Computed values

Formula	Space group	System	Method	Remark	Result	observed
hexagonal ZnCaAsF	P6̄m2	at p = 6 GPa	DFT (PBEsol)	-	volume 22.0 A^3/atom	-
tetragonal AlScY₂O₆	P4/mmm	in the La₂ScAlO₆ lattice	DFT (PBE)	-	calculated bandgap energy 2.33 eV	-
sillimanite (Al₂SiO₅)	Pnma	-	DFT (PBEsol)	-	unit-cell parameter a 7.680 Å; b-axis lattice constant 5.777 Å; unit-cell edge length c 7.505 Å; theoretical density 3.232 g/cm^3; average nearest-neighbor distance 1.681 Å	a = 7.49 Å (sillimanite, approximate, on the paper's own axes), density = 3.25 g/cm³ (sillimanite, natural fibrous gem)
Ni2GeSi	Pmn21	+3% uniaxial strain along [100]	DFT (PBE)	-	maximum first-shell bond length around silicon 2.437 Å; average transverse strain -1.185 %	-
orthorhombic As₄S₄TeSe	Imm2	-1.5% [100] uniaxial strain	r2SCAN+rVV10	-	calculated E_g^dir 1.802 eV	-
trigonal CdSn₂SeTe₂	P3m1	-	DFT (PBE)	-	isotropic shear modulus μ (Hill approximation) 16.29 GPa; VRH-averaged elastic modulus E 43.32 GPa; C11 69.03 GPa; C12 32.10 GPa; C13 32.84 GPa; C33 52.07 GPa	-
vanadium(IV) telluride (VTe₂)	-	sheet, in the TaTe₂ lattice	DFT (LDA)	-	net magnetization 0.27 μ_B/atom	-
rhombohedral V₂CO	R3̄m	-	DFT (PBE)	doubtful: it includes the strain energy of another functional's geometry	formation enthalpy -1.17 eV/atom	-
tetragonal Pt₂Co₃Fe₅	P4/mmm	ε_biax = -2% in the (001) plane	MACE-MPA-0 (machine-learned potential)	-	E_strain 5.260 meV/atom; direction-averaged in-plane stress σ_ip (positive for tension) -3.345 GPa	-
monoclinic Ga₃Sc₄BN₈	Pm	at p = 3 GPa	DFT (PBE)	doubtful	hole eff. mass (directional harmonic avg.) 1.330 mₑ	-
LiBaH3	Pm-3m	-	PBE+D3	-	ν (Hill average) 0.111; longitudinal acoustic velocity (polycrystalline average) 4.877 km/s; transverse sound velocity v_t of the polycrystalline aggregate 3.226 km/s; Debye temperature from elastic constants 453.1 K	-
trigonal Ni₇CoSi₄	P3̄m1	at p = 5 GPa	DFT (PBE)	-	unit-cell parameter a 3.877 Å; unit-cell edge length c 9.876 Å; theoretical density 7.520 g/cm^3; average nearest-neighbor distance 2.316 Å; mean bond length between the Co site and its 14 nearest neighbours 2.539 Å	-
Sn2S3Se	P3m1	+3% biaxial strain in the (11-20) plane	PBE0@PBE	-	calculated bandgap energy 1.86 eV	-
monoclinic ordered Si₀.₅Ge₀.₁₂₅Sn₀.₃₇₅	Cm	ε = +2% along [100], all other strain components zero	DFT (r2SCAN)	-	average nearest-neighbor distance 2.504 Å; shortest Si–neighbor distance in the first coordination shell 2.432 Å; maximum first-shell bond length around silicon 2.612 Å	-
monoclinic ordered Hf₁.₅Zr₁.₅O	C2	-	SevenNet-l3i5 (machine-learned potential)	without LO-TO splitting	ω_max(Γ) 330 cm^-1	-
MgCdZn8Se10	P3m1	-	DFT (r2SCAN)	-	unit-cell parameter a 4.047 Å; unit-cell edge length c 33.38 Å; theoretical density 5.085 g/cm^3; average nearest-neighbor distance 2.468 Å	-
orthorhombic zinc silicon nitride	-	ε_biax = -2% in the (010) plane	HSE06@PBE	-	calculated E_g^dir 5.133 eV	-
ZnLa4HgSe8	I-4	+2% biaxial strain in the (001) plane	DFT (PBE)	-	unit-cell parameter a 10.19 Å; unit-cell edge length c 8.907 Å; theoretical density 5.218 g/cm^3; average nearest-neighbor distance 2.749 Å; shortest Hg–neighbor distance in the first coordination shell 2.737 Å; maximum first-shell bond length around mercury 2.737 Å	-
orthorhombic Zr₂PbBaO₆	Pmm2	-	DFT (PBEsol)	-	electron effective mass m* 0.67 mₑ	-
rhombohedral nickel monoxide (NiO)	R3̄m	-	DFT (PBE)	-	maximum atom-resolved spin moment 1.341 μB	ordered moment = 1.94 μB (for Ni, 2 K, neutron powder diffraction)
rhombohedral BiLi₆KO₆	R3̄m	-	GLLB-SC	-	calculated bandgap energy 3.38 eV	-
SnSi5Ge6	Pm	-	DFT (r2SCAN)	-	hole eff. mass (directional harmonic avg.) 0.143 mₑ	-
YScBN3	I4mm	-	DFT (PBEsol)	-	formation enthalpy -0.82 eV/atom	-
tetragonal AgRbS	P4/nmm	-	DFT (PBEsol)	doubtful	average high-frequency dielectric constant 6.357; isotropically averaged refractive index n(λ → ∞) 2.521	-
Ca2ZrTiO6	P4/mmm	on the lattice of Pb2ZrTiO6	r2SCAN+rVV10	-	C33 297.1 GPa; C44 79.21 GPa	-
hexagonal Ir₆TaBaSi₄	P6/mmm	-	PET-OMat-S (machine-learned potential)	without LO-TO splitting	ω_max(Γ) 520 cm^-1	-
tetragonal Ru₂SrAs₂	I4/mmm	-	MACE-MPA-0 (machine-learned potential)	-	volume 20.3 A^3/atom	-
hexagonal VWSe₄	P6̄m2	-	DFT (LDA)	-	density of states within about 0.2 eV of the Fermi energy 0.373 states/eV per atom; near-E_F spin polarization -20.63 %; maximum atom-resolved spin moment 0.643 μB	-
monoclinic YYbH₂O₄	Pm	-	DFT (PBEsol)	-	volume 10.4 A^3/atom	-
trigonal ordered Ge₀.₇₅Si₀.₂₅	P3m1	-4.5% biaxial strain parallel to (0001), zero out-of-plane strain	GFN1-xTB (tight binding)	-	E_strain 61.58 meV/atom; direction-averaged in-plane stress σ_ip (positive for tension) -10.24 GPa	-
Re2Ag	Fmmm	-	DFT (PBEsol)	-	minimum optical phonon frequency ω_min at the Γ point (imaginary modes negative) -63.67 cm^-1	-
monoclinic copper(I) chromite (CuCrO₂)	C2/m	ε_biax = +1% in the (001) plane	DFT (r2SCAN)	-	electron effective mass m* 0.87 mₑ	-